Computed values

GGA-PBEsol predicts that a 2D sheet of C (biaxial in-plane strain ε = -0.5%) has a calculated band gap of 0.00 eV.
HSE06 predicts that GaP in F-43m, no. 216 (lattice fixed to that of GaAs) has a calculated smallest direct gap of 1.395 eV. As measured, unstrained GaP (F-43m) has a smallest direct gap of 2.88 eV (0 K, optical absorption).
SevenNet-0 (machine-learned potential) gives C$_{2}$HfSi in P6$_{3}$mc, no. 186 a volume of 13.0 Å³ per atom.
GGA-PBEsol gives Co in Fm-3m a density of states within about 0.2 eV of the Fermi level of 1.144 states/eV per atom, a mean Fermi velocity of 3.774 10⁵ m/s, a spin polarisation near the Fermi level of -73.95 %, a shear modulus (Hill average) of 111.6 GPa, a Young's modulus (Hill average) of 288.1 GPa and an elastic constant C11 of 318.0 GPa. Experimentally, Co (Fm-3m) has a Young's modulus of 199.7 GPa (β (fcc), 298 K) and a C11 of 225 GPa (298 K). Experimentally, Co (P63/mmc) has a shear modulus of 79 GPa.
GGA-PBE gives CCo$_{2}$S in Pmn2$_{1}$, no. 31 ((010) biaxial strain, ε = -0.5%) a volume of 11.1 Å³ per atom.
PBE+D3(BJ) predicts that AlB$_{5}$P$_{6}$ in Amm2, no. 38 (under 0.5 GPa) has a longest distance from B to its first shell of neighbours of 1.939 Å and a change in volume of -1.742 %.
r²SCAN predicts that a sheet of ZrTe2 (on the lattice of TiTe2) (remark: without LO-TO splitting) has a top optical phonon of 234 cm⁻¹.
GLLB-SC gives CdCl$_{2}$ in R-3m, no. 166 (remark: doubtful) a hole mass (harmonic mean over directions) of 1.755 m_e.